DFT results

crystal	symmetry	theory	volume [Å³ per atom]	experiment
HfAu3	Pmmn	PET-OMat (a learned potential that was trained on PBE), at its own relaxed structure and not DFT's	18	-
LaCuOSe	P4/nmm	rev-vdW-DF2	18	volume 18.19 Å³/atom (diffraction)
ReO3-type scandium(III) fluoride	-	GGA-PBEsol	16	volume 16.15 Å³/atom (300 K, diffraction)
Zn2P2S6	C2/m	r²SCAN	21	-